Computed values

The (001) surface of Co2Ge (dicobalt germanide) [P4/nmm, tetragonal] (17.5 Å film) was studied in HSE (remark: doubtful), where its work function φ equals 4.55 eV.
Within r²SCAN, the SrHN(110) surface [Cmcm, orthorhombic] (12.0 Å film) is found to have an EA of 1.43 eV.
Within HSE, a neutral In-on-Ga antisite in In2GaAlAs4 [P3m1] (32-atom cell) is found to have a calculated max. energy gap near EF of 0.888 eV and a calculated highest occupied to lowest unoccupied eigenvalue gap of 0.888 eV.
A Cd_In center in InAuZr [F-43m, cubic] (1 in 8) was studied in HSE (remark: doubtful), where its calculated max. energy gap near EF equals 0.566 eV, its total spin moment per cell equals 0.250 Bohr magnetons and its largest local magnetic moment (spin contribution) equals 0.012 Bohr magnetons.
Within GGA-PBEsol, NiTa4P [P4/mcc, tetragonal] is found to have a near-Fermi-level density of states (DOS, window half-width ≈ 0.4 eV) of 0.728 states/eV per atom.
Within r²SCAN+D3(BJ), ordered Pd3Te0.5Se3.5 [Cm, monoclinic] is found to have a calculated E_gap of 0.00 eV.
CoNdGe2 [Cmcm, orthorhombic] was studied in r²SCAN, where its magnetic moment per atom equals 0.82 μB per atom.
Within r²SCAN+rVV10, cotunnite-type manganese(II) fluoride [Pnma, orthorhombic] (remark: not the ground state) is found to have a volume of 10.5 Å3/atom. As measured, MnF2 (P42/mnm) has a volume of 13.11 Å³/atom (diffraction).
Within r²SCAN+D3(BJ), Pt2VTa [C2/m, monoclinic] is found to have an E_f of -0.64 eV atom⁻¹.
the delta-lithium aluminate(110) surface (5.5 Å film) was studied in GW (G₀W₀@r²SCAN) (remark: doubtful), where its calculated direct band gap equals 7.010 eV.
Within SevenNet-0 (machine-learned potential), a neutral Co vacancy in CoFe [P-6m2] (36-atom cell, Co-rich) is found to have a defect formation enthalpy ΔHf of 2.10 eV.
VNbZr2O8F2 [Cm, monoclinic] was studied in GGA-PBEsol (remark: doubtful: the cell and its end members may not have kept one structure), where its enthalpy of mixing ΔH_mix from the C2/m end members ZrVO4F and ZrNbO4F equals 15.38 meV/atom.
Pb3Se2Te [P-3m1, trigonal] was studied in r²SCAN, where its calculated direct band gap equals 0.817 eV.
Within HSE, the InZnCsP2(010) surface [C2/m, monoclinic] (4.2 Å film) is found to have a surface energy σ of 0.39 J/m^2.
A Nb_Mo center (site 3 of 3) in ordered W0.25Mo0.75S0.5Te1.5 [Pm, monoclinic] (1 in 6) was studied in HSE06+D3(BJ), where its near-Fermi-level density of states (DOS, window half-width ≈ 0.4 eV) equals 0.183 states/eV per atom.
A S_O center (3-fold site) in AgPdO3 [Cmmm, orthorhombic] (1 in 18) was studied in r²SCAN, where its lattice parameter along the a axis equals 7.320 angstrom, its lattice constant b equals 10.61 angstrom, its lattice parameter c equals 3.125 angstrom, its average distance from the dopant site to its 3 nearest neighbors equals 2.240 angstrom and its relative change in mean atomic volume equals 3.094 %.
Within TASK, a S_Se center (site 5 of 5) in SnZr4Se5Te5 [P3m1, trigonal] (1 in 20) is found to have a near-Fermi-level density of states (DOS, window half-width ≈ 0.4 eV) of 0.118 states/eV per atom.
Within PBEsol+U, Fe2Nd2O3Se2 [I4/mmm, tetragonal] is found to have a magnetic moment per atom of 1.59 μB per atom.
the CsCl-type TlLi(110) surface (16.9 Å film) was studied in GGA-PBEsol, where its near-Fermi-level density of states (DOS, window half-width ≈ 0.2 eV) equals 0.349 states/eV per atom.
the Bi2FeF8(110) surface [C2/m, monoclinic] (11.5 Å film) was studied in BEEF-vdW, where its largest local magnetic moment (spin contribution) equals 3.668 Bohr magnetons.
Within HSE, a W_Mo center in RuMoNb2 [Fm-3m, cubic] (1 in 8) (remark: doubtful: it includes the strain energy of another functional's geometry) is found to have an energy of substitution of 0.42 eV.
Within rVV10, Nb substituting for Mo in MoPt2Cu [P4/mmm] (1 in 8) is found to have a near-Fermi-level density of states (DOS, window half-width ≈ 0.4 eV) of 0.599 states/eV per atom.
the NiHf2C(001) surface [Cmcm, orthorhombic] (6.7 Å film) was studied in vdW-DF3-opt2, where its work function φ equals 3.88 eV.
Within HSE, the ordered CuIn0.5Al0.5Te2(100) surface [I-42m, tetragonal] (9.1 Å film) is found to have a mean NN distance of 2.612 angstrom, a z_max − z_min of the slab's atomic positions of 8.923 angstrom and a minimum atomic pair distance r_min of 2.536 angstrom.
Within PET-OMAD-S (machine-learned potential), a neutral V_Se center (site 2 of 2) in SnPbSSe [Cm, monoclinic] (36-atom cell, from the pure elements) is found to have a defect formation enthalpy ΔHf of 2.00 eV.
Within r²SCAN+SOC, Sn2Au2PdSb2 [C2/m, monoclinic] (remark: doubtful: it includes the strain energy of another functional's geometry) is found to have an E_f of -0.22 eV atom⁻¹.
Within HSE, TiSbTe [Immm, orthorhombic] is found to have a near-Fermi-level density of states (DOS, window half-width ≈ 0.4 eV) of 0.177 states/eV per atom.
Within HSE, a neutral Rb_i center in AlRb6Sb3 [P2_1/m, monoclinic] (40-atom cell) is found to have a calculated max. energy gap near EF of 0.886 eV and a calculated highest occupied to lowest unoccupied eigenvalue gap of 0.000 eV.
A neutral O vacancy (5-fold site) in Mg6MnO8 [Fm-3m] (30-atom cell) was studied in TASK, where its total spin moment per cell equals 6 Bohr magnetons and its largest local magnetic moment (spin contribution) equals 3.472 Bohr magnetons.
Cu3SbSe4 [P-43m, cubic] was studied in vdW-DF3-opt1, where its near-Fermi-level density of states (DOS, window half-width ≈ 0.4 eV) equals 0.446 states/eV per atom.
Within GGA-PBEsol, VH4O2Cl2 [C2/m, monoclinic] (remark: not the ground state; doubtful) is found to have a lattice parameter along the a axis of 7.228 angstrom.
A neutral V_Cd center (site 1 of 7) in Cd7S2Te5 [R3m, rhombohedral] (42-atom cell, from the pure elements) was studied in r²SCAN, where its defect formation enthalpy ΔHf equals 3.01 eV.